Calculated properties

Formula; Symmetry; Case; expt.; Functional; Remark; Calculated bandgap energy [eV]
Sc3InGa2N6; #156; -; -; evGW0@PBEsol; -; 1.56
alpha-SnSe; Pnma; -; band gap = 0.9 eV (orthorhombic); GW (G0W0@r²SCAN); -; 1.05
CaF2-type PtAl2; -; uniaxial strain ∥ [111]: -2.4%; unstrained PtAl2 (Fm-3m): band gap = 0 eV (a metal, no gap); rev-vdW-DF2; -; 0.00
Ta8Zr3Nb; #12; -; -; HSE06; -; 0.00
MgZnO2; P-3m1; -; Mg0.5Zn0.5O (alloy): band gap = 4.5 eV (film, metastable solid solution); HSE06; -; 3.73
Si2CGe; #115; -; -; r2SCAN; doubtful: the gap is so narrow that the bands may be crossed or inverted; 0.10
Cd4HgSeTe4; I-4; -2.4% uniaxial strain along [110]; -; r²SCAN0+SOC; -; 1.76
ReSSe; #216; -; ReSSe (alloy, P-1): optical gap = 1.39 eV (exciton peak in optical absorption); HISS; -; 1.35
Hf2ZrS4Se2; P3m1; -; -; LDA; -; 0.47
Sc6Ga2C; #225; in the Sc6Ga2O lattice; -; HSE06; -; 0.00
CsYIn2I4Br2; #1; uniaxial strain ∥ [001]: -1%; -; r²SCAN0; -; 3.86
LaTiAlGe2; #119; -; -; SCAN; -; 0.00
D03 Ta3W; #225; -; -; r2SCAN; -; 0.00
AgH4MoNO4; I-4; -; -; LDA; -; 2.63
ScV3Ru4; P4/mmm; -; -; HSE06; -; 0.00
Ga4Al2P3As3; #115; -; -; TASK; -; 2.12
NiAgTe; #216; -; -; LDA; -; 0.00
As2Te5; #43; -; -; HSE06; -; 0.84
ordered Cd0.25Zn0.75O; #160; (11-20) biaxial strain, ε = -1.6%; Cd0.25Zn0.75O (alloy, P63mc): band gap = 2.46 eV (film, near-band-edge luminescence); PBEsol; doubtful: the gap is so narrow that the bands may be crossed or inverted; 0.09
Ba2SeH2; #139; (100) biaxial strain, ε = +0.5%; -; HISS; -; 3.24
hexagonal diamond Si; -; (11-20) biaxial strain, ε = +2%; unstrained Si (4-layer polytype, P63/mmc): band gap = 1.2 eV (optical transmission); HSE06; -; 0.83
MgZnY4Sc2N2; I4/mmm; -; -; r²SCAN+D3(BJ); -; 0.00
VS2; R-3m; -1.6% biaxial strain in the (0001) plane; -; PBEsol+SOC; -; 0.00
Cs2ZnF4; #139; -; -; PBEsol; -; 4.59
AuGaS2; #122; -; -; r²SCAN0+SOC; -; 1.82
AgMnO2; C2/m; -; band gap = 1.43 eV (powder, indirect optical transition); PBEsol+SOC; not the ground state; 0.00
BiInSe2; R3m; on the lattice of YInSe2; -; HISS; -; 0.60
ordered Nb0.5Ta0.5WMo2; #123; -; -; HSE06; -; 0.00
Ga2Al3P3Sb2; Imm2; -; -; DD-r²SCANH; -; 1.62
Na2LiAg3C6; #155; uniaxial strain ∥ [11-20]: +2.25%; -; LDA; -; 1.93
ScAl2N3; #156; -; -; HSE12; -; 4.50
LuNiSiN; #129; -; -; BEEF-vdW; -; 0.00